## Mg8InSb7F40 (P1, #1)
DFT (r2SCAN) results
net spin moment: 0.00 μB per atom

## BaAg2Al3 (P6/mmm)
DFT (r2SCAN) results
volume per atom: 21.6 Å³/atom

## Sr2Cu5Al5 (Cmmm, #65)
DFT (r2SCAN) results
net spin moment: 0.00 μB per atom

## Zr5Sn3N (P6_3/mcm, #193)
DFT (r2SCAN) results
Wulff shape elongation: 1
ECS flatness: 1.05
fraction of the Wulff shape covered by the predominant {hkl} family: 43 %
area-averaged γ of the equilibrium crystal shape (ECS): 1.498 J/m^2
5 nm particle formation energy: -0.718 eV per atom
sphericity of the Wulff shape: 0.96

## Ga16Ge8TeS7 (I-4)
r²SCANh results
volume per atom: 22.5 Å³/atom

## MoSBr (F-43m)
r²SCAN+rVV10 results
bulk modulus K: 64 GPa

## Sc4AuGa3 (P4/mmm), (118) surface
r²SCAN+rVV10 results
E_surf: 1.53 J/m^2

## Ag4SnTe5 (I4/m, #87), neutral Sn vacancy defect
r²SCAN+rVV10 results
net magnetic moment of the vacancy supercell relative to the pristine supercell: 0.00 μ_B

## CuZr7O16 (P1)
DFT (r2SCAN) results
largest local moment: 1.00 μ_B
μ0M: 0.00 T
energy of the lowest non-ferromagnetic order relative to the ferromagnetic state: -2 meV per magnetic atom

## ZrCu2Al5 (I4/mmm, #139), (112) face
DFT (r2SCAN) results
workfunction: 4.25 eV

## Sc2Ir6B (Fm-3m, #225)
DFT (r2SCAN) results
theoretical density: 16.20 g cm⁻³
E_compound − E_competing phases: -116 meV/atom
cohesive energy per atom: 7.16 eV per atom
density of states at the Fermi level: 0.39 per eV per atom

## CsNbN2 (Fd-3m, #227)
r²SCAN, averaged at 300 K, over all directions results
mean hole effective mass mh*: 0.57 mₑ

## MnAl15Sn8O32 (P1, #1)
DFT (r2SCAN) results
remark: the magnetic order is undecided
net spin moment: 0.07 μB per atom

## wurtzite-stannite Cu2CdGeSe4
DFT (r2SCAN) results
formation enthalpy: -0.41 eV per atom

## NiSn(BO3)2 (R-3, #148)
hybrid DFT (HSE06) results
remark: the magnetic order is undecided
largest local moment: 1.75 μ_B
μ0M: 0.00 T
energy of the lowest non-ferromagnetic order relative to the ferromagnetic state: 0.0 meV per magnetic atom

## ScCu4Zn8 (I4/mmm, #139), H in an interstitial position
DFT (r2SCAN) results
Eb of one added H atom: -0.41 eV
ΔV_rel(H_i): 2.8 Å³
change in total magnetization of the cell upon insertion of one H atom: 0.00 μ_B

## Ba7MgAs16S32 (P1)
HSEsol results
net spin moment: 0.00 μB per atom

## Zn8InGa15O32 (R-3m, #166)
r²SCANh results
theoretical density: 6.28 g cm⁻³
E_compound − E_competing phases: 8 meV/atom

## In2Ga3As3S3 (Pmm2)
derived from HSE06, and from the study of doping limits (r²SCAN, against HSE06's band edges) results
Fermi energy range ΔEF between the two doping limits: 1.07 eV

## YPd3Ga2 (P6_3/mmc, #194), (10-13) face
DFT (r2SCAN) results
E_surf: 1.38 J/m^2

## Rb16Fe15PdF48 (Fmmm, #69)
r²SCAN+U results
G-modulus: 32 GPa
E-modulus: 83 GPa

## TlNiS (P2_1/c, #14)
HSE06 with spin-orbit coupling results
difference between the direct and fundamental band gaps (HSE06+SOC): 0.20 eV
HSE06 band gap reduction due to spin-orbit coupling: 0.05 eV

## fluorite-type PbF2
hybrid DFT (HSE06) results
computed band gap: 5.72 eV
measured: band gap = 5.84 eV (298 K, reflectance)

## Sr6Rh5O15 (R32, #155)
DFT (r2SCAN) results
volume per atom: 13.6 Å³/atom

## AgMg2AlTe4 (I-42m)
DFT (r2SCAN) results
formation enthalpy: -0.74 eV per atom

## BaYCuTe3 (Cmcm, #63)
derived from HSE06, and from the study of doping limits (r²SCAN+rVV10, against HSE06's band edges) results
Fermi energy range ΔEF between the two doping limits: 1.19 eV

## In4As3P (P-43m)
r²SCAN+rVV10 results
formation enthalpy: -0.35 eV per atom

## Gd2Hg (Pnma, #62)
r²SCAN+rVV10 results
theoretical density: 10.21 g cm⁻³
E_compound − E_competing phases: 21 meV/atom
cohesive energy per atom: 3.52 eV per atom
density of states at the Fermi level: 0.58 per eV per atom

## Ca2ZrO4 (Pbam, #55)
PBE0 results
volume per atom: 13.2 Å³/atom

## Nb2BeGe (Amm2, #38)
DFT (r2SCAN) results
G-modulus: 119 GPa
E-modulus: 294 GPa

## AgNbO3 (C2/m, #12)
hybrid DFT (HSE06) results
computed Eg^dir: 3.11 eV
computed Eg^SOC: 3.03 eV
measured: AgNbO3 (Pbcm): band gap = 2.8 eV (polycrystal, UV-vis absorption); AgNbO3 (phase not stated): band gap = 2.9 eV

## NaInO (C2/m, #12)
optB86b-vdW results
volume per atom: 17.6 Å³/atom